Calculated properties

Within r²SCAN, In₅Sb₃Te₃ [Pmm2] is found to have a density of 5.437 g/cm³, a mean distance to the nearest neighbour of 2.802 Å, a lattice constant a of 4.557 Å, a lattice constant b of 13.65 Å, a lattice constant c of 6.490 Å and a mean distance from the Te site to its first shell of neighbours of 2.837 Å.

SiC [Imm2] was studied in r²SCAN, where its density equals 3.056 g/cm³, its mean distance to the nearest neighbour equals 1.767 Å, its lattice constant a equals 3.093 Å, its lattice constant b equals 9.388 Å, its lattice constant c equals 4.502 Å and its mean distance from the Si site to its first shell of neighbours equals 1.917 Å. Experimentally, SiC (phase not stated) has a density of 3.2 g/cm³ (fibre).

Within r²SCAN, Nb₃Ni₂ [I4/mmm] is found to have a density of 8.848 g/cm³, a mean distance to the nearest neighbour of 2.699 Å, a lattice constant a of 2.737 Å, a lattice constant c of 19.85 Å and a mean distance from the Ni site to its 12 nearest neighbours of 2.712 Å.

La₂Rh₃Ge [R3̄m] was studied in r²SCAN, where its density equals 9.618 g/cm³, its mean distance to the nearest neighbour equals 2.710 Å, its lattice constant a equals 5.726 Å and its mean distance from the La site to its 16 nearest neighbours equals 3.239 Å.

TiNi2Al [Fm-3m] was studied in PBEsol, where its density equals 6.456 g/cm³, its mean distance to the nearest neighbour equals 2.523 Å, its lattice constant a equals 5.826 Å and its mean distance from the Ni site to its 8 nearest neighbours equals 2.523 Å. As measured, it has a density of 6.38 g/cm³ (DO3) and a = 5.85 Å (L2_1 (Heusler)).

ordered In₀.₅Ga₀.₅As₀.₂₅Sb₀.₂₅P₀.₅ [Pm] was studied in r²SCAN, where its density equals 5.087 g/cm³, its mean distance to the nearest neighbour equals 2.463 Å, its lattice constant a equals 6.816 Å, its lattice constant b equals 4.167 Å, its lattice constant c equals 7.215 Å and its β of the conventional cell equals 90.18 °.

Fe₆Co₂NiPd₃ [C2/m] was studied in PBEsol, where its density equals 9.524 g/cm³, its mean distance to the nearest neighbour equals 2.560 Å, its lattice constant a equals 7.313 Å, its lattice constant b equals 7.195 Å, its lattice constant c equals 5.788 Å and its β of the conventional cell equals 108.0 °.

Within r²SCAN, LaYAgAl [P4mm] is found to have a density of 5.878 g/cm³, a mean distance to the nearest neighbour of 3.135 Å, a lattice constant a of 3.626 Å, a lattice constant c of 7.794 Å and a mean distance from the Al site to its 13 nearest neighbours of 3.362 Å.

Within HSE06, Ag6AsPS8 [Pm] is found to have a density of 4.652 g/cm³, a mean distance to the nearest neighbour of 2.280 Å, a lattice constant a of 6.629 Å, a lattice constant b of 7.839 Å, a lattice constant c of 6.935 Å and a β of the conventional cell of 90.09 °.

Within r²SCAN, FrAgS [Cmcm] is found to have a density of 5.185 g/cm³, a mean distance to the nearest neighbour of 2.768 Å, a lattice constant a of 5.286 Å, a lattice constant b of 15.80 Å, a lattice constant c of 5.566 Å and a mean distance from the Ag site to its 2 nearest neighbours of 2.374 Å.

TaVPd2Si4 [P4/mmm] was studied in r²SCAN, where its density equals 8.383 g/cm³, its mean distance to the nearest neighbour equals 2.586 Å, its lattice constant a equals 4.136 Å, its lattice constant c equals 6.449 Å and its mean distance from the Ta site to its 14 nearest neighbours equals 2.840 Å.

Within HSE06, Sn4TeSeS6 [R3m] is found to have a density of 4.775 g/cm³, a mean distance to the nearest neighbour of 2.611 Å, a lattice constant a of 7.651 Å, a lattice constant c of 17.98 Å, a mean distance from Se to its 3 nearest neighbours of 2.704 Å and a mean distance from Te to its 3 nearest neighbours of 2.866 Å.

Ba₂AlO₃Cl [P4/nmm] was studied in r²SCAN, where its density equals 5.294 g/cm³, its mean distance to the nearest neighbour equals 2.304 Å, its lattice constant a equals 3.936 Å, its lattice constant c equals 15.60 Å and its mean distance from the Al site to its 5 nearest neighbours equals 1.957 Å.

ordered La₃GeSe₀.₅S₁.₅ [C2] was studied in r²SCAN, where its density equals 5.703 g/cm³, its mean distance to the nearest neighbour equals 3.009 Å, its lattice constant a equals 7.437 Å, its lattice constant b equals 12.85 Å, its lattice constant c equals 7.436 Å and its β of the conventional cell equals 109.0 °.

Ga₂O₃ [Pnma] was studied in r²SCAN (remark: doubtful: the cells may differ in a second way, such as a distortion that only some of them made, so their differences needn't come from the stated change), where its density equals 5.374 g/cm³ and its lattice constant c equals 14.31 Å. In the lab, Ga2O3 (alpha, R-3c) shows a density of 6.44 g/cm³.

Within r²SCAN, C15 HfV₂ [Fd3̄m] is found to have a density of 9.612 g/cm³, a mean distance to the nearest neighbour of 2.726 Å, a lattice constant a of 7.290 Å and a mean distance from the Hf site to its 16 nearest neighbours of 3.056 Å. Measurements on it find a density of 9.3 g/cm³ (Laves C15) and a = 7.388 Å (polycrystal, powder X-ray diffraction).